{"compound": "NaLi2NiF6", "space_group": "P2_1/c, monoclinic", "method": "PBE+U", "cell volume per atom [A^3/atom]": 11.2}
{"compound": "ordered MoTe1.75S0.25", "space_group": "Cm, monoclinic", "method": "rev-vdW-DF2", "shortest center-to-vertex distance in the S coordination polyhedron [Å]": 2.423, "d_max from S to its first coordination shell [Å]": 2.451}
{"compound": "MgFeF4", "space_group": "Cmmm, orthorhombic", "system": "-2.25% uniaxial deformation along [001]", "method": "DFT-PBE", "cell volume per atom [A^3/atom]": 12.0}
{"compound": "Ba2TiSnO6", "space_group": "Amm2, orthorhombic", "system": "-2% uniaxial deformation along [001]", "method": "DFT-PBE", "hole eff. mass (directional harmonic avg.) [m_0]": 1.220, "ΔE vs. the undeformed cell [meV/atom]": 3.380, "uniaxial stress σ (positive in tension) [GPa]": -3.677}
{"compound": "SnSi3CGe3", "space_group": "Pm", "system": "+2% biaxial strain in the (001) plane", "method": "GFN1-xTB (tight binding)", "cell volume per atom [A^3/atom]": 20.7}
{"compound": "CuSe", "space_group": "P4/nmm", "system": "+0.8% biaxial strain in the (001) plane", "method": "PBE+D3", "cell volume per atom [A^3/atom]": 18.4, "experiment": "unstrained CuSe (P63/mmc): volume 19.31 Å³/atom (diffraction)"}
{"compound": "Sb4S3Te3", "space_group": "C2/m", "system": "at 2 GPa", "method": "PBE+D3(BJ)", "d_max from Sb to its first coordination shell [Å]": 3.031, "volume change [%]": -4.649}
{"compound": "ordered Sn0.2Si0.8C", "space_group": "P3m1, trigonal", "method": "GW (G0W0@PBEsol)", "computed band gap Eg [eV]": 1.59}
{"compound": "ordered In0.5Ga0.5S", "space_group": "P-6m2, hexagonal", "system": "at p = 0.5 GPa", "method": "DFT-HSE06", "computed band gap Eg [eV]": 1.95}
{"compound": "Sb2Se2Te", "system": "sheet, +1.5% biaxial strain in its plane", "method": "HSE06@PBE", "computed direct gap Eg,dir [eV]": 1.322}
{"compound": "FeB-type TiSi", "space_group": "Pnma", "system": "at 6 GPa", "method": "DFT-PBE", "unit-cell parameter a [Å]": 6.428, "b [Å]": 3.608, "unit-cell edge length c [Å]": 4.950, "density [g/cm^3]": 4.395, "nearest-neighbor distance averaged over all atoms [Å]": 2.458, "shortest center-to-vertex distance in the Si coordination polyhedron [Å]": 2.379, "experiment": "TiSi (Pnma): a = 6.55, b = 3.64, c = 4.99 Å (published cell of synthetic TiSi, on the paper's own axes); TiSi (Pnma) at ambient pressure: density 4.21 g/cm³ (X-ray)"}
{"compound": "CsNa2", "space_group": "P6_3/mmc, hexagonal", "method": "DFT-r2SCAN", "N(E) within ~0.4 eV of EF [states/eV per atom]": 0.560}
{"compound": "Ta3HfC2", "space_group": "P6_3/mmc, hexagonal", "system": "same cell size and shape as Ta3AlC2", "method": "revTPSS", "computed band gap Eg [eV]": 0.00}
{"compound": "SbVC2", "system": "sheet, -1.2% biaxial strain in its plane", "method": "DFT-r2SCAN", "remark": "doubtful", "electron affinity χ [eV]": 5.44}
{"compound": "CdSnS2", "space_group": "R3m", "system": "+0.75% uniaxial strain along [1-100]", "method": "r2SCAN+rVV10", "hole eff. mass (directional harmonic avg.) [m_0]": 0.506, "ΔE vs. the undeformed cell [meV/atom]": 0.112, "uniaxial stress σ (positive in tension) [GPa]": 0.248}
{"compound": "SnWO5", "space_group": "Pm, monoclinic", "method": "DFT-r2SCAN", "remark": "doubtful", "electron band mass [m_0]": 0.51}
{"compound": "FePt3Si4", "space_group": "R3, rhombohedral", "system": "same cell size and shape as FeCo3Si4", "method": "DFT-PBEsol", "N(E) within ~0.2 eV of EF [states/eV per atom]": 0.317}
{"compound": "strontium iron tungstate (Sr2FeWO6)", "space_group": "Fm-3m, cubic", "method": "DFT-PBEsol", "cell volume per atom [A^3/atom]": 12.3, "experiment": "Sr2FeWO6 (P21/c): volume 12.57 Å³/atom (diffraction)"}
{"compound": "Ge4SSe2Te", "space_group": "Pm, monoclinic", "method": "r2SCAN+rVV10", "hole eff. mass (directional harmonic avg.) [m_0]": 0.915}
{"compound": "zinc-blende SiGe", "space_group": "F-43m", "method": "DFT-HSE06", "computed direct gap Eg,dir [eV]": 2.508}
{"compound": "MgZn2Te3", "space_group": "P3m1, trigonal", "method": "DFT-PBE", "heat of formation [eV atom⁻¹]": -0.59}
{"compound": "TaSSe", "space_group": "P-3m1, trigonal", "system": "P-3m1 chemical order, 25% hetero-pairs", "method": "DFT-PBE", "remark": "doubtful: it includes the strain energy of another functional's geometry", "heat of formation [eV atom⁻¹]": -0.92}
{"compound": "Li8VO6", "space_group": "R-3, rhombohedral", "system": "+1.5% biaxial strain parallel to (0001)", "method": "DFT-PBEsol", "unit-cell parameter a [Å]": 5.392, "unit-cell edge length c [Å]": 14.65, "density [g/cm^3]": 2.734, "nearest-neighbor distance averaged over all atoms [Å]": 1.926, "shortest center-to-vertex distance in the Li coordination polyhedron [Å]": 1.891, "d_max from Li to its first coordination shell [Å]": 2.470}
{"compound": "Ti2NbHfSi4", "space_group": "Pmmm, orthorhombic", "method": "PET-OMat-S (machine-learned potential)", "cell volume per atom [A^3/atom]": 15.9}
{"compound": "PbGeSSe", "space_group": "Pmm2, orthorhombic", "system": "same cell size and shape as PbSnSSe", "method": "WC", "computed direct gap Eg,dir [eV]": 0.254}
{"compound": "LaCu2In", "space_group": "Fm-3m, cubic", "system": "-3% uniaxial deformation along [111]", "method": "WC", "lowest zone-centre optic mode frequency (negative when imaginary) [cm⁻¹]": 89.15}
{"compound": "BaZrSn2O7", "space_group": "Imma", "method": "DFT-PBEsol", "electron band mass [m_0]": 0.33}
{"compound": "K2InNiP2", "space_group": "Cmce", "method": "DFT-PBE", "unit-cell parameter a [Å]": 11.98, "b [Å]": 16.89, "unit-cell edge length c [Å]": 5.744}
{"compound": "MgBeSe2", "space_group": "P6_3mc, hexagonal", "method": "PBEsol+D3(BJ)", "remark": "doubtful", "lowest zone-centre optic mode frequency (negative when imaginary) [cm⁻¹]": 35.14}
{"compound": "Al2Cd", "space_group": "I4/mmm, tetragonal", "method": "DFT-PBE", "cell volume per atom [A^3/atom]": 18.9}
{"compound": "Mn3BPO7", "space_group": "Cm, monoclinic", "method": "DFT-r2SCAN", "maximum site-projected spin moment [Bohr magnetons]": 4.570}
{"compound": "NiMo", "space_group": "P4/mmm", "method": "DFT-PBE", "cell volume per atom [A^3/atom]": 13.2}